Simulation summary

formula; symmetry; system; theory; remark; result; experiment
SrU2O6 (strontium uranium oxide); No. 71; -; r2SCAN; the magnetic order is undecided; "site magnetic moment (max.) 0.91 μ_B; magnetization 0.00 T; energy by which FM order is favored over the best competing order -1 meV per magnetic atom"; -
Li2Gd2GaGe; P-6m2; -; r2SCAN; -; magnetic moment per atom 2.52 Bohr magnetons per atom; -
Mg3Au2In2 intermetallic; No. 139; -; PBE; -; magnetic moment per atom 0.00 Bohr magnetons per atom; -
Li3Ni6BeB2 (lithium nickel beryllium boride); No. 166; -; r2SCAN; -; "rigidity modulus 54 GPa; Young's modulus of elasticity 137 GPa"; -
Cd4SnBi7 intermetallic; No. 3; -; r2SCAN; -; enthalpy of formation 0.09 eV/atom; -
half-Heusler MgPdSb; -; -; r2SCAN; -; atomic volume 20.8 Å^3/atom; -
Hf3BiN (hafnium bismuth nitride); No. 63; spin polarisation off; r2SCAN; -; atomic volume 18.7 Å^3/atom; -
ZrNI; No. 38; -; r²SCAN+rVV10; -; magnetic moment per atom 0.00 Bohr magnetons per atom; -
ZnInGaS4 (zinc indium gallium sulfide); No. 160; -; r²SCAN+rVV10; -; enthalpy of formation -0.79 eV/atom; -
Na5VO4(SO4); No. 4; start: r²SCAN; G0W0 from r²SCAN; -; "smallest direct quasiparticle gap from G0W0 on top of r2SCAN 7.59 eV; lowest direct bandgap relative to the fundamental bandgap (one-shot GW from r2SCAN) 0.10 eV"; -
Sr2NiTeO6; No. 87; -; HSE06; -; calculated min. direct gap 3.69 eV; Sr2NiTeO6 (C2/m): band gap 3.71 eV (powder, 298 K, diffuse reflectance)
LiNbO3-type PbZnO3; -; -; r2SCAN; -; "rigidity modulus 58 GPa; Young's modulus of elasticity 153 GPa"; -
NaCrIBr2; No. 62; -; r²SCAN+rVV10; -; enthalpy of formation -1.15 eV/atom; -
Y2Co2IrB6 (yttrium cobalt iridium boride); No. 65; -; r2SCAN; -; "rigidity modulus 148 GPa; Young's modulus of elasticity 361 GPa"; -
FeCoSi (iron cobalt silicide); No. 164; transition: Curie; PBE linear response; -; "linear-response Curie–Weiss temperature ΘCW 901 K; spin-wave bandwidth (linear response) 713 meV; magnon stiffness (linear response) 393 meV Å²"; -
MnCoB; Amm2; -; r2SCAN; -; enthalpy of formation -0.28 eV/atom; -
CaO2 (calcium oxide); No. 33; -; an optimally tuned hybrid (PBE-based); -; "calculated lowest direct band gap minus fundamental band gap from the optimally tuned hybrid 0.05 eV; optimally tuned αSR 37.6 %; spread of the WF selected for tuning 1.73 Å²"; -
Cs5CoCl4F4; No. 6; -; r2SCAN; -; atomic volume 30.4 Å^3/atom; -
Cs2RbI3 (cesium rubidium iodide); No. 164; -; HSEsol; -; "calculated min. direct gap 4.83 eV; calculated SOC-corrected band gap 4.49 eV; mass density 3.78 g/cm^3; E_hull (compound itself excluded from the hull) 1 meV/atom"; -
NaYMgF6; P3; -; r2SCAN; -; enthalpy of formation -3.89 eV/atom; -
K2NaNiF6 (potassium sodium nickel fluoride); No. 139; -; HSE06; -; calculated min. direct gap 3.13 eV; -
La3CBr5; No. 15; -; r²SCAN+rVV10; -; enthalpy of formation -1.91 eV/atom; -
Zn3Sn3As2P4; No. 8; -; r2SCAN; -; magnetic moment per atom 0.00 Bohr magnetons per atom; -
rhombohedral BiI3; -; -; HSE06; -; calculated energy gap 3.11 eV; optical gap 2.06 eV (the lowest bright exciton, at 50 K, by optical reflectance, on a single crystal)